{"compound": "hexagonal close-packed Zn", "system": "at a pressure of 15 GPa", "method": "LDA", "density of states within about 0.2 eV of the Fermi level [states/eV per atom]": 0.174, "mean Fermi velocity [10⁵ m/s]": 14.03}
{"compound": "CoCuAl3", "space_group": "P3m1", "method": "EAM (force field)", "elastic constant C44 [GPa]": 21.26, "Poisson's ratio (Hill average)": 0.416, "longitudinal speed of sound in a polycrystal [km/s]": 5.080, "transverse speed of sound in a polycrystal [km/s]": 1.923, "elastic Debye temperature [K]": 259.2}
{"compound": "greenockite (CdS)", "method": "PBE", "volume [Å³/atom]": 26.3, "experimental value": "volume 25.12 Å³/atom (diffraction)"}
{"compound": "SiPt", "space_group": "Pmma", "method": "PET-OMat-S (machine-learned potential)", "remark": "doubtful: it relaxed to a cell whose proportions differ from the given one's by over 8%", "volume [Å³/atom]": 15.0, "experimental value": "SiPt (Pnma): volume 14.95 Å³/atom (diffraction)"}